Simulation summary

OFR2 predicts that AuIn in P63/mmc has a mean atomic volume of 22.0 Å³/atom.

r2SCAN+rVV10 predicts that Fe8Ga2AlZn in P-1 has a mean atomic volume of 12.1 Å³/atom.

In the lab, LaGe (Cmcm) shows a volume of 26.46 Å³/atom (diffraction). DFT (LDA) gives lanthanum monogermanide (LaGe) in Pnma a mean atomic volume of 25.3 Å³/atom.

PET-OMAD-S (machine-learned potential) gives SnSi4 in C2/m a mean atomic volume of 22.5 Å³/atom.

DFT-HSE06 predicts that B3AlP2Sb2 in P3m1 has a mean atomic volume of 16.9 Å³/atom.

In the lab, Y2Si2O7 (C2/m) shows a volume of 12.91 Å³/atom (100 K, diffraction). DFT-HSE06 gives β-Y2Si2O7 in C2/m a mean atomic volume of 13.0 Å³/atom.

PET-OMat-S (machine-learned potential) gives CsLaIn2Br6 in R3 a mean atomic volume of 44.7 Å³/atom.

r2SCAN+rVV10 gives Sn2H3Br in Cmcm a mean atomic volume of 18.1 Å³/atom.

Experimentally, K2Se (Fm-3m) has a volume of 37.69 Å³/atom (diffraction). DFT-r2SCAN predicts that K2Se in Fdd2 has a mean atomic volume of 35.8 Å³/atom.

optB88-vdW gives Ag2Ni3As in R-3m a mean atomic volume of 13.9 Å³/atom.

r2SCAN+rVV10 predicts that TaRhNi4 in F-43m ((001) in-plane biaxial strain of +1.5%) has a mean atomic volume of 12.0 Å³/atom.

r2SCAN+SOC predicts that Zr2TiGeO8 in Pmmm has a mean atomic volume of 11.5 Å³/atom.

optPBE-vdW gives Li2Hg2TeSe in C2/m a mean atomic volume of 27.4 Å³/atom.

HSEsol gives CaLaPdGa in F-43m a mean atomic volume of 23.9 Å³/atom.

DFT-r2SCAN predicts that Mg2Cd3S5 in R3m (at 0.5 GPa) has a mean atomic volume of 24.1 Å³/atom.

rSCAN predicts that CaInSnH in P3m1 has a mean atomic volume of 23.0 Å³/atom.

DFT-r2SCAN predicts that Cs2LaLuS4 in P-3m1 has a mean atomic volume of 30.3 Å³/atom.

DFT-PBEsol predicts that Sc3InN4 in Pmmm (+1.2% biaxial strain in the (010) plane) has a mean atomic volume of 11.7 Å³/atom.

BLYP predicts that MgGeSe3 in R-3 has a mean atomic volume of 24.7 Å³/atom.

DFT-r2SCAN gives Mg8SeSTe6 in Pm a mean atomic volume of 31.2 Å³/atom.

SOGGA11-X predicts that Cd3HgSTe3 in P3m1 (uniaxial strain ∥ [11-20]: -0.5%) has a mean atomic volume of 33.3 Å³/atom.

rVV10 predicts that VSeBr in P2_1/m (pressure: 4 GPa) (remark: doubtful: it relaxed to a cell whose proportions differ from the given one's by over 8%) has a mean atomic volume of 20.2 Å³/atom.

PET-OMAD-S (machine-learned potential) predicts that MgZn5O6 in C222 has a mean atomic volume of 11.8 Å³/atom.

DFT-HSE06 gives CuAl4InO8 in R3m a mean atomic volume of 10.0 Å³/atom.

DFT-r2SCAN gives Cu2SnGeP4 in I-4 a mean atomic volume of 19.8 Å³/atom.

vdW-DF3-opt2 gives InB2P2Sb in P3m1 a mean atomic volume of 18.3 Å³/atom.

DFT-r2SCAN predicts that CaSc2In3 in P2/m has a mean atomic volume of 24.3 Å³/atom.

r2SCAN+D3(BJ)-ATM gives Ba2LaTaSe6 in R-3 a mean atomic volume of 30.4 Å³/atom.

DFT-PBEsol gives Cr2InB in P6_3/mmc a mean atomic volume of 12.6 Å³/atom.

HISS predicts that Cu2InAlSe4 in I-4 has a mean atomic volume of 23.1 Å³/atom.

DFT-HSE06 predicts that ZrSc3Mo6Cr2 in R3m has a mean atomic volume of 17.1 Å³/atom.

When unstrained MgB2 (P6/mmm) is measured, the volume is 9.68 Å³/atom (diffraction). DFT (LDA) gives hexagonal magnesium diboride (uniaxial strain ∥ [11-20]: -3%) a mean atomic volume of 9.1 Å³/atom.